First-principles data

Task: estimate the hybrid DFT (HSE06) result for Li$_3$HoSb$_2$ (No. 164) (remark: 4f levels left out).
Answer: calculated electronic band gap 0.14 eV

Task: estimate the hybrid DFT (HSE06) result for BaY$_4$Si$_3$O$_{13}$ (No. 173).
Answer: calculated electronic band gap 6.24 eV

Task: estimate the hybrid DFT (HSE06) result for Y2HfO5 (C2/c).
Answer: calculated electronic band gap 6.25 eV

Q: What does hybrid DFT (HSE06) give for Ag$_5$PSe$_4$Cl$_2$ (No. 38)?
A: The calculated electronic band gap is 1.83 eV.

Q: What does hybrid DFT (HSE06) give for Pd$_4$BiAs (No. 15)?
A: The calculated electronic band gap is 0.00 eV.

Task: estimate the hybrid DFT (HSE06) result for CaFeOSe (Cmc21).
Answer: calculated electronic band gap 3.03 eV
Experiment gives CaFeOSe (Cmc21) a band gap of 2.11 eV (polar orthorhombic layered polymorph (Cmc21), powder, diffuse reflectance UV-visible spectroscopy).

Q: What does hybrid DFT (HSE06) give for Cd$_2$SnS$_4$ (No. 82)?
A: The calculated electronic band gap is 2.40 eV.

Task: estimate the DFT (r2SCAN) result for Mg$_2$Be$_3$(PO$_4$)$_3$(OH)·6H$_2$O (No. 173).
Answer: calculated electronic band gap 6.23 eV